In2Ga2SnO8 (space group C2/m), neutral In-on-Ga antisite, 39-atom cell, from the pure elements by HSE (remark: doubtful: it relaxed to a cell whose proportions differ from the given one's by over 8%) -> formation energy 0.80 eV
chalcopyrite ZnGeP2 (space group I-42d) by PET-OMat-S (machine-learned potential) -> bulk elastic modulus 74 GPa; vs lab value: bulk modulus = 79 GPa (energy-dispersive x-ray diffraction in a diamond anvil cell)
LaCuAlSi2 (lanthanum copper aluminum silicide) (space group I-4m2, No. 119), neutral Al vacancy (V_Al), supercell of 25 atoms by HSE -> N(E) within ~0.4 eV of E_F 0.362 states/eV per atom
In7AlP2Sb6 (space group Pm, No. 6), Hf-for-In substitution (Hf_In) (site 3 of 7), 1-in-14 replacement by r2SCAN+D3(BJ) (remark: doubtful) -> substitution energy 0.74 eV
intermetallic RhHg2 (space group P4/mmm, No. 123), Cd-for-Hg substitution (Cd_Hg), 1-in-16 replacement by r²SCAN -> substitution energy -0.28 eV
Pt3Se4Te2, isolated sheet by HSE (remark: doubtful) -> IP 5.22 eV
PtN2 (platinum nitride) (space group Pa-3, No. 205) by GGA-PBEsol -> a 4.800 Å, density ρ 13.40 g/cc, mean distance to the closest neighbouring atom 1.637 Å, mean nearest-neighbor distance d_NN(N) 1.419 Å; vs lab value: a = 4.804 Å (synchrotron X-ray diffraction)
CoPt2 (space group I41/amd), (001) surface, 17.2 Å film by r²SCAN -> magnetic moment per atom 0.94 Bohr magnetons per atom
Ba2Ca2P2O (space group I4/mmm, No. 139) by GGA-PBEsol -> m_h* (harmonic average over directions) 0.229 m0
intermetallic MgYRh (space group P-62m, No. 189) by HSE (remark: doubtful: it includes the strain energy of another functional's geometry) -> enthalpy of formation -0.76 eV/atom
intermetallic Pd5Bi2 (space group P-1, No. 2), neutral Pd self-interstitial (Pd_i), 28-site supercell, μ_Bi at the Bi-rich limit by GGA-PBEsol -> formation energy 1.33 eV
ordered PtS0.75Se1.25 (space group Cm, No. 8), isolated sheet, 1 monolayer by rVV10 (remark: doubtful) -> electron affinity χ 4.39 eV